r2SCAN run on LaYSe₄ [P4mm] finished: current spin polarisation (positive for majority spin) = 0.0 %, lowest intraband plasma frequency over all polarization directions = 0.21 eV, largest plasma energy ħω_p along any direction = 6.35 eV, ρλ = 24.2 10⁻¹⁶ Ω m², ρλ along the best axis = 16.1 10⁻¹⁶ Ω m², root-mean-square band velocity at EF = 13.20 10⁵ m/s
r²SCAN+rVV10 run on AgCrS₂ (silver chromium disulfide) [R3m] finished: enthalpy of formation = -0.73 eV/atom
r²SCAN+rVV10 run on Y₂Tl₂C [P-3m1] finished: net magnetization = 0.00 Bohr magnetons per atom
r²SCAN+rVV10 run on CdSb₂Te₄ [R-3m] finished: V/N = 31.4 Å^3/atom
r2SCAN run on Li₂WO₄ (lithium tungsten oxide) [I-4] finished: static εr = 4.9; vs lab value: Li2WO4 (R-3): static permittivity 5.5 (polycrystal, microwave measurement at 15.7 GHz)
r2SCAN run on Hg₂SnCl₆ [P-1] finished: enthalpy of formation = -0.92 eV/atom
anisotropic Eliashberg theory in PBEsol run on Na2PtH3 [Immm] finished: superconducting transition temperature from anisotropic Eliashberg theory = 0.2 K
a calculation of effective masses (r²SCAN on HSE06's structure, without spin-orbit coupling) run on RbHf₂N₃ [I4/mmm] finished: average hole effective mass (r2SCAN) = 0.58 m0, m*_DOS,e = 0.66 m0, electron effective mass in the lightest direction = 0.22 m0, effective electron mass mn* in the direction of largest mass = 8.03 m0, energy of the next band above the CBM at the same k-point, relative to the CBM = 2.17 eV, hole density-of-states effective mass = 1.30 m0